formula, space group, case, theory, remark, result, lab value
Sr2VInAl2S8, #111, -, vdW-DF, -, highest spin moment of any atom 1.907 μB; SrVAlS4–SrInAlS4 mixing energy (P4/nbm endmembers as reference) 5.309 meV/atom, -
LiBeAs, P63mc, -, PBEsol, -, lowest optical phonon frequency at Γ (imaginary shown as negative) 138.5 cm⁻¹, -
MgO, Fm-3m, "Pt substituting for Mg, 1 in 27", r²SCAN+D3(BJ)-ATM, -, total magnetization of the cell 2 μB; highest spin moment of any atom 1.280 μB, -
KLaHf2O6, C2/m, -, MACE-MPA-0+D3(BJ) (machine-learned potential), -, enthalpy of formation -3.38 eV atom⁻¹, -
IrIn5, #140, "(100)-oriented surface, 3.5 Å thick film", optB88-vdW, doubtful: it includes the strain energy of another functional's geometry, surface energy 0.76 J/m2, -
Al2AsBi, #122, "(110)-oriented surface, 8.5 Å thick film", TPSS, -, EA 3.99 eV, -
Cd3SSe2, #157, "substitutional N impurity at the Se site (N_Se) (site 2 of 2), doped with 25% nitrogen", SCAN, -, theoretical largest gap near EF 0.832 eV; theoretical E_LUMO − E_HOMO 0.000 eV, -
hexagonal Ho2O3, -, -, PBEsol, not the ground state, volume 13.1 Å³/atom, Ho2O3 (Ia-3): volume 14.80 Å³/atom (diffraction)
ordered Ga0.2Al0.8As0.4Sb0.6, #119, -, HSE06, -, theoretical largest gap near EF 1.596 eV; theoretical E_LUMO − E_HOMO 1.596 eV, -
UCu2Si2, #139, "(100)-oriented surface, 5.8 Å thick film", LDA, doubtful: the result may have an error that comes from the set-up or the analysis, highest spin moment of any atom 2.159 μB, -
CdZn5SSe5, #8, "neutral Zn vacancy (V_Zn) (site 5 of 5), 36-atom supercell, elemental reference states", LDA, doubtful: it includes the strain energy of another functional's geometry, defect formation enthalpy ΔHf 3.52 eV, -
hexagonal TaB2, -, "substitutional vanadium impurity at the Ta site, 1 out of 8", TM, -, N(E) within ~0.4 eV of EF 0.323 states/eV per atom, -
ordered Zr0.4Ti0.6C, #71, "substitutional Ta impurity at the Ti site (Ta_Ti) (site 2 of 2), 1 out of 15", rev-vdW-DF2, -, N(E) within ~0.4 eV of EF 0.177 states/eV per atom, -
AgSnAsTe3, #11, "substitutional Ga impurity at the Sn site (Ga_Sn), 1 out of 4", HSE06, -, theoretical largest gap near EF 0.447 eV; theoretical E_LUMO − E_HOMO 0.000 eV, -
cubic BaSi2, -, "neutral K in an interstitial position (K_i), 24-site supercell, μ_Si at the Si-rich limit", HSE06, doubtful: it includes the strain energy of another functional's geometry, defect formation enthalpy ΔHf 4.91 eV, -
Ba5P4, #64, "(001)-oriented surface, 12.5 Å thick film", mBEEF, doubtful: it includes the strain energy of another functional's geometry, surface energy 0.39 J/m2, -
ordered Cd0.4Zn0.6S0.2Te0.8, #160, "(11-20)-oriented surface, 8.6 Å thick film", r²SCAN+rVV10, -, ionisation energy 5.63 eV, -
Na2Cu2ZrS4, C2/m, "(001) surface, 13.0 Å film", PBEsol, -, surface energy 0.32 J/m2, -
Zr2PtGa2, #127, "(100)-oriented surface, 6.5 Å thick film", HISS, -, theoretical energy gap 0.00 eV, -
Sc3Zn2In, #123, "substitutional Mg impurity at the In site (Mg_In), doped with 11.1% magnesium", r²SCAN, -, N(E) within ~0.4 eV of EF 0.661 states/eV per atom, -
Mg3Y3AgCuZn, #174, "neutral Y vacancy (V_Y), 27-atom supercell, elemental reference states", r²SCAN, -, defect formation enthalpy ΔHf 2.64 eV, -
ZrMo3C2N2, #12, "neutral C antisite on the N site (C_N), 32-atom supercell, elemental reference states", PBEsol, -, defect formation enthalpy ΔHf 1.85 eV, -
Mg3YRhNi7, #160, "substitutional Co impurity at the Rh site (Co_Rh), 1 out of 4", r²SCAN, -, N(E) within ~0.4 eV of EF 0.859 states/eV per atom; spin polarization ratio near the Fermi energy -23.37 %; highest spin moment of any atom 1.755 μB, -
YScSi, #139, -, SevenNet-l3i5 (machine-learned potential), -, B0 77 GPa, -